Within RPA@r2SCAN, CsCl-type MgO is found to have an energy difference ΔE with respect to the P63/mmc phase of 741.7 meV/atom. the Ru-Mo-Al compound RuMo2Al in Ama2 was studied in WC, where its DOS within ~0.2 eV of EF equals 0.760 states/eV per atom. the Nb-Mo-Ir compound Nb4Mo3Ir in Pmmm was studied in MACE-MPA-0 (machine-learned potential), where its G_VRH equals 94.40 GPa, its isotropic Young's modulus in the Voigt–Reuss–Hill (VRH) scheme equals 251.6 GPa, its Hill-averaged Poisson ratio equals 0.332, its polycrystalline longitudinal sound velocity equals 5.965 km s⁻¹, its vt (polycrystal) equals 2.989 km s⁻¹ and its elastic Debye temperature θD equals 390.3 K. Within PBEsol, TaIrCu4 in F-43m is found to have an intrinsic resistivity at 300 K of 26 uOhm cm. Within HSE06, the Pt-Rh compound PtRh in P4/mmm is found to have a DOS within ~0.2 eV of EF of 1.251 states/eV per atom. Within PBEsol, the gallium aluminum phosphide Ga3AlP4 in R3m is found to have a lowest zone-center optical phonon frequency (negative if imaginary) of 63.89 cm-1, an isotropic average of the lattice thermal conductivity tensor at room temperature of 49.87 W/(m K), a κL (⊥ c, 300 K) of 55.57 W/(m K) and a lattice thermal conductivity (κxx + κyy + κzz)/3 at room temperature with one isotope per element of 52.01 W/(m K). Within PET-OMat-S+D3(BJ) (machine-learned potential), K2ThI2Br4 in C2/m (remark: doubtful: the cell and its end members may not have kept one structure) is found to have a mixing energy relative to K2ThI6 and K2ThBr6 in the P-31m structure of 0.195 meV/atom. the copper gallium chloride CuGaCl4 in I-4 ((001) in-plane biaxial strain of +2%) was studied in PBEsol, where its volume equals 26 Å³/atom. Measurements on unstrained CuGaCl4 (P-42c) find a volume of 24.90 Å³/atom (288 K, diffraction). Mo6CuAl in Pm-3 was studied in r²SCAN, where its volume equals 15 Å³/atom. Within GW (G0W0@PBEsol), the lithium magnesium mercury fluoride Li2MgHgF6 in R3 is found to have a calculated minimum direct band gap of 6.071 eV. Pb3SnS3Se in R3m was studied in r²SCAN (remark: without LO-TO splitting), where its highest-frequency Γ mode without LO–TO splitting equals 231 cm-1. Within HSE06, the Sc-Zn-In compound Sc2ZnIn in P4/mmm (under +6.75% shear between [100] and [001]) is found to have a calculated band gap Eg of 0.0 eV. Within PBEsol, the yttrium gallium aluminum nitride YGaAlN3 in P63mc (remark: without LO-TO splitting) is found to have a highest-frequency Γ mode without LO–TO splitting of 749 cm-1. Within r²SCAN, Sr8RuPt3 in Pm-3m is found to have a Hill-averaged Poisson ratio of 0.321, a polycrystalline longitudinal sound velocity of 3.058 km s⁻¹, a vt (polycrystal) of 1.569 km s⁻¹ and an elastic Debye temperature θD of 163.4 K. In2Al4P3As3 in P3m1 was studied in N12, where its calculated minimum direct band gap equals 1.698 eV. the scandium zirconium zinc carbide Sc2ZrZnC in P4/mmm was studied in r²SCAN, where its calculated band gap Eg equals 0.0 eV.